{"formula": "BiVSe4", "sg": "Cmcm, no. 63", "xc": "DFT-r2SCAN", "volume [Å³/atom]": 31.3}
{"formula": "AuInV4Se8", "sg": "F-43m, no. 216", "xc": "MACE-MPA-0 (machine-learned potential)", "energy of formation [eV/atom]": -0.58}
{"formula": "TaCrN2", "sg": "P4/mmm, no. 123", "case": "(001)-plane biaxial strain: +1.5%", "xc": "SevenNet-l3i5 (machine-learned potential)", "energy relative to the unstrained cell [meV/atom]": 6.239, "mean in-plane stress, positive in tension [GPa]": 6.407}
{"formula": "Ba2HfZrO6", "sg": "Fm-3m, no. 225", "case": "under 3 GPa", "xc": "DFT (LDA)", "volume [Å³/atom]": 13.9}
{"formula": "InScO3", "sg": "P3m1, no. 156", "xc": "SevenNet-l3i5 (machine-learned potential)", "remark": "without LO-TO splitting", "top optical phonon [cm-1]": 555}
{"formula": "Rb4HgP2", "sg": "R-3m, no. 166", "xc": "DFT-PBEsol", "calculated band gap [eV]": 0.76}
{"formula": "cubic MgPb2TeO6", "xc": "AM05", "calculated smallest direct gap [eV]": 2.683}
{"formula": "LuSi", "sg": "Cmcm", "xc": "r2SCAN+D4", "density of states within about 0.2 eV of the Fermi level [states/eV per atom]": 0.418, "mean Fermi velocity [10⁵ m/s]": 5.518}
{"formula": "La2Si2O7", "sg": "P21/m", "case": "+1.5% biaxial strain in the (001) plane", "xc": "r2SCAN+D3(BJ)-ATM", "hole mass (harmonic mean over directions) [m_e]": 1.921, "energy relative to the unstrained cell [meV/atom]": 3.665, "mean in-plane stress, positive in tension [GPa]": 2.701}
{"formula": "hexagonal close-packed Ru", "xc": "WC", "density of states within about 0.2 eV of the Fermi level [states/eV per atom]": 0.800, "mean Fermi velocity [10⁵ m/s]": 6.539}
{"formula": "InGa3Al2N6", "sg": "P3m1, no. 156", "case": "+2% (11-20) biaxial strain, out-of-plane dimension fixed", "xc": "DFT-PBEsol", "mean electron mass [m_e]": 0.17}
{"formula": "CsCNSe", "sg": "Pnma, no. 62", "xc": "RPBE", "remark": "doubtful: it includes the strain energy of another functional's geometry", "energy of formation [eV/atom]": -0.34}
{"formula": "SiGe", "sg": "Imm2", "xc": "GFN1-xTB (tight binding)", "remark": "doubtful: the gap is so narrow that the bands may be inverted", "mean electron mass [m_e]": 0.26}
{"formula": "BaSrReSnO6", "sg": "P3m1, no. 156", "case": "fixed BaSrMnSnO6 cell", "xc": "DFT-PBE", "remark": "doubtful", "largest spin moment on one atom [μB]": 2.276}
{"formula": "BAs", "sg": "P63/mmc, no. 194", "case": "(0001)-plane biaxial strain: -3%", "xc": "GFN1-xTB (tight binding)", "volume [Å³/atom]": 16.1, "experiment": "unstrained BAs (F-43m): volume = 13.63 Å³/atom (diffraction)"}
{"formula": "Ag5CuSn6", "sg": "P-3m1, no. 164", "xc": "SevenNet-l3i5 (machine-learned potential)", "elastic constant C11 [GPa]": 66.80, "elastic constant C12 [GPa]": 68.97, "elastic constant C13 [GPa]": 47.72, "elastic constant C33 [GPa]": 92.00, "elastic constant C44 [GPa]": 22.23}